## ScCuOTe (P4/nmm, No. 129)
LDA results
remark: without LO-TO splitting
highest zone-center phonon frequency: 534 cm⁻¹

## Cd2ZnSTe2 (I-4m2, No. 119)
r2SCAN results
remark: without LO-TO splitting
highest zone-center phonon frequency: 244 cm⁻¹

## PdSbAs (Pmn2_1, No. 31), (001) in-plane biaxial strain of +1.6%
PBEsol results
remark: without LO-TO splitting
highest zone-center phonon frequency: 225 cm⁻¹

## InGaAl2N4 (I-4), +3% biaxial strain in the (001) plane, other dimensions held
CHGNet 0.3.0 (machine-learned potential) results
remark: without LO-TO splitting
highest zone-center phonon frequency: 562 cm⁻¹

## rhombohedral GeTe, strained +3.6% in shear between [11-20] and [1-100]
PBEsol results
remark: without LO-TO splitting
highest zone-center phonon frequency: 125 cm⁻¹
measured: unstrained GeTe (rhombohedral, R3m): highest zone-centre phonon = 122 cm⁻¹ (A1 mode, Raman)

## rhombohedral S (R-3, No. 148)
HSE06+D3 results
remark: without LO-TO splitting
highest zone-center phonon frequency: 498 cm⁻¹
measured: highest zone-centre phonon = 471 cm⁻¹ (183 K, Raman)

## CdZnSSe (P3m1, No. 156)
PET-MAD-S 1.6 (machine-learned potential) results
remark: without LO-TO splitting
highest zone-center phonon frequency: 331 cm⁻¹

## Ti4ZrN4 (I4/m), -4.5% biaxial strain in the (001) plane
PBEsol results
remark: without LO-TO splitting
highest zone-center phonon frequency: 713 cm⁻¹

## Ti2Ta3 (R-3m)
PBEsol results
remark: without LO-TO splitting
highest zone-center phonon frequency: 197 cm⁻¹

## Te3SeO8 (C2)
HSE06 results
remark: without LO-TO splitting
highest zone-center phonon frequency: 856 cm⁻¹

## thortveitite-type Sc2Ge2O7
PBEsol results
remark: without LO-TO splitting
highest zone-center phonon frequency: 992 cm⁻¹

## LaTiPt2Al (I-4m2, No. 119)
PBEsol results
remark: without LO-TO splitting
highest zone-center phonon frequency: 315 cm⁻¹

## Rh2Ir (Immm)
PBEsol results
remark: without LO-TO splitting
highest zone-center phonon frequency: 212 cm⁻¹

## Mo3S3Se2Te (Cm, No. 8), (001) in-plane biaxial strain of -1.5%
MACE-MPA-0+D3(BJ) (machine-learned potential) results
remark: without LO-TO splitting
highest zone-center phonon frequency: 429 cm⁻¹

## Sr2SiF8 (C2/m)
SevenNet-l3i5 (machine-learned potential) results
remark: without LO-TO splitting
highest zone-center phonon frequency: 791 cm⁻¹

## BaMn2Sn2 (I4/mmm), +1.5% shear strain between [100] and [001]
PBEsol results
remark: doubtful: a reported test of magnetic order or of stability may not show what is said of it; without LO-TO splitting
highest zone-center phonon frequency: 218 cm⁻¹

## Ge4RuP4 (P1, No. 1), (001) in-plane biaxial strain of -3%
HSE06 results
remark: without LO-TO splitting
highest zone-center phonon frequency: 449 cm⁻¹

## BaGe2 (P-3m1)
MACE-MPA-0 (machine-learned potential) results
remark: without LO-TO splitting
highest zone-center phonon frequency: 170 cm⁻¹

## ordered Hg0.75Zn0.25Se (R3m, No. 160), (11-20) in-plane biaxial strain of +1%
MACE-MPA-0 (machine-learned potential) results
remark: without LO-TO splitting
highest zone-center phonon frequency: 192 cm⁻¹

## Sb2OSeS (P1, No. 1)
r2SCAN+D3(BJ) results
remark: without LO-TO splitting
highest zone-center phonon frequency: 601 cm⁻¹

## CuV2O6 (P-1, No. 2), ε_[001] = +0.5%, uniaxial
PBEsol results
remark: without LO-TO splitting
highest zone-center phonon frequency: 944 cm⁻¹

## Sr2GeO4 (P21/c)
r2SCAN+D3(BJ) results
remark: without LO-TO splitting
highest zone-center phonon frequency: 806 cm⁻¹

## Mg3BN3 (P63/mmc), -1.5% uniaxial strain along [1-100]
PBEsol results
remark: without LO-TO splitting
highest zone-center phonon frequency: 1814 cm⁻¹

## PtNiCuAl3 (P4mm, No. 99)
MACE-MPA-0 (machine-learned potential) results
remark: without LO-TO splitting
highest zone-center phonon frequency: 329 cm⁻¹